Within rVV10, lillianite (Pb3Bi2S6) is found to have an a of 4.145 Å, a b lattice parameter of 13.680 Å and a cell length c of 20.944 Å. As measured, it has a = 4.09, b = 13.58, c = 20.51 Å (diffraction, on the paper's own axes). Pd2MnSn (space group Fm-3m) was studied in AM05, where its ΔH_f equals -0.4 eV/atom. Within PBE, beta-FeB (space group Pnma) is found to have a C33 of 509 GPa, a C44 of 207 GPa and a C66 of 195 GPa. Within vdW-DF2, L12 FeNi3 is found to have a ΔH_f of -0.1 eV/atom. bcc Mo was studied in vdW-DF-cx, where its polycrystalline shear modulus G equals 125 GPa, its tensile modulus (isotropic) equals 326 GPa, its Poisson's ratio (polycrystalline average) equals 0.305, its C11 equals 490 GPa, its C12 equals 174 GPa and its C13 equals 174 GPa. When Mo (Im-3m) is measured, the shear modulus is 126 GPa (bcc), the Young's modulus is 343 GPa (298 K, wire), the Poisson's ratio is 0.293 (bcc), the C11 is 460 GPa (bcc, single crystal, 298 K) and the C12 is 176 GPa (single crystal, 293 K, ultrasonic). orthorhombic GeSe was studied in optB86b-vdW, where its calculated E_g^dir equals 0.86 eV. In experiments on GeSe (Pnma), the smallest direct gap is 1.21 eV (orthorhombic layered, 300 K, photoreflectance). rocksalt SrSe (space group Fm-3m) was studied in PBEsol, where its calculated E_g equals 2.0 eV. Measurements on SrSe (Fm-3m) find a band gap of 3.81 eV (NaCl structure, 2 K, indirect, X-Gamma). montebrasite (LiAl(PO4)(OH)) was studied in PBE0, where its electronic dielectric constant equals 2.59.